Calculated properties

r2SCAN-L gives NiPt2Pd [P4/mmm, #123] a cell volume per atom of 14.4 Å3/atom. GGA-PBEsol gives Ag5Sn [C2] (-3% biaxial strain in the (100) plane) a cell volume per atom of 17.2 Å3/atom. rMS-RPBEl predicts that TiV5W2 [I4/mmm, #139] has a cell volume per atom of 14.4 Å3/atom. r²SCAN predicts that tetragonal zircon BiVO4 (+4.5% [001] uniaxial strain) has a cell volume per atom of 14.6 Å3/atom. In the lab, unstrained BiVO4 (I41/amd) shows a volume of 14.63 Å³/atom (diffraction). HSE predicts that HfNi5 [Cmmm] (+3% biaxial strain in the (100) plane) has a cell volume per atom of 12.2 Å3/atom. HSE gives IrPt4 [I4/m] (+1% uniaxial strain along [110]) a cell volume per atom of 14.9 Å3/atom. optB88-vdW predicts that Cs3ClBr2 [Immm] has a cell volume per atom of 45.8 Å3/atom. PET-OMat-S (machine-learned potential) predicts that B20 CoSi [P213, #198] (+2.4% [110] uniaxial strain) has a cell volume per atom of 11.0 Å3/atom. GGA-PBEsol gives Zn2SeTe [Pmm2] a cell volume per atom of 25.0 Å3/atom. r2SCAN+D3(BJ)-ATM predicts that AgAlSe2 [P63/mmc] has a cell volume per atom of 22.8 Å3/atom. Experimentally, AgAlSe2 (I-42d) has a volume of 23.83 Å³/atom (diffraction). PET-OMAD-S (machine-learned potential) predicts that CuAgZnTiS4 [I-4, #82] has a cell volume per atom of 19.6 Å3/atom. optB88-vdW gives SrGa2H2 [P-3m1, #164] a cell volume per atom of 15.8 Å3/atom. As measured, it has a volume of 15.71 Å³/atom (diffraction).